{"formula": "Ti6InBi", "sg": "Pm-3", "case": "(201) face", "xc": "r²SCAN", "surface formation energy [J m⁻²]": 1.58}
{"formula": "Ta8Fe", "sg": "I4/mmm", "xc": "r²SCAN", "E_form [eV atom⁻¹]": 0.02}
{"formula": "Sc2SbTe", "sg": "P63/mmc", "case": "(20-21) face", "xc": "r²SCAN", "surface formation energy [J m⁻²]": 0.78}
{"formula": "orthorhombic Bi2Se3", "case": "chromium-on-bismuth substitution (Cr_Bi)", "xc": "r2SCAN+rVV10, against HSE06's band edges", "donor level below the CBM [eV]": 1.07, "acceptor transition level relative to the valence band maximum [eV]": 1.07, "depth of the defect's deepest level from the nearer band edge [eV]": 0.46, "defect-related photoluminescence (PL) peak energy [eV]": 0.04, "classical capture barrier [eV]": 0.00}
{"formula": "NaRe2O6", "sg": "Fm-3m", "xc": "GGA-PBEsol", "incompressibility [GPa]": 246}
{"formula": "Tl3Cu3Ta2S8", "sg": "C2", "case": "(001) surface", "xc": "r²SCAN", "remark": "may be polar", "surface formation energy [J m⁻²]": 0.21}
{"formula": "FeRh4Ge2", "sg": "I4/mmm", "xc": "r²SCAN", "G [GPa]": 62, "E-modulus [GPa]": 168}
{"formula": "RbCu3O2", "sg": "P-3m1", "xc": "r²SCAN", "atomic volume [Å³ per atom]": 19.4}
{"formula": "orthorhombic BaSi2", "sg": "Pnma", "case": "(001) surface", "xc": "r2SCAN+rVV10", "remark": "about 1.1 eV more on a face of like energy", "electron affinity (semilocal DFT) [eV]": 2.10, "IE (semilocal DFT) [eV]": 3.07, "observed": "BaSi2 (Pnma): electron affinity = 3.2 eV (film)"}
{"formula": "Ca7Zn24SnO32", "sg": "P1", "case": "(-111) face", "xc": "r²SCAN", "surface formation energy [J m⁻²]": 0.76}
{"formula": "Cu2HgSiTe2S2", "sg": "C2", "case": "(100) surface", "xc": "r²SCAN", "remark": "on (100), next to Cu and S", "kinetic barrier to dissociative adsorption of H2 gas with the r2SCAN meta-GGA [eV]": 1.527, "r2SCAN final-state (FS) energy of H2 split into neighbouring adsorbates [eV]": 1.47}
{"formula": "MnCr2O4", "sg": "Fd-3m", "xc": "HSE", "calculated energy gap [eV]": 3.81, "observed": "band gap = 2.5 eV (single crystal, 10 K, optical conductivity onset from reflectivity)"}
{"formula": "BaBiO2(NO3)", "sg": "Cm", "xc": "HSE", "calculated min. direct gap [eV]": 3.52}
{"formula": "AgZnGaTe3", "sg": "C2221", "xc": "HSE", "calculated min. direct gap [eV]": 1.39, "calculated E_gap with SO coupling [eV]": 1.13}
{"formula": "Sm11Mg9Ni4", "sg": "Cmmm", "xc": "r²SCAN", "E_form [eV atom⁻¹]": -0.20}
{"formula": "AlS", "sg": "Pnnm", "xc": "r²SCAN", "G [GPa]": 20, "E-modulus [GPa]": 52}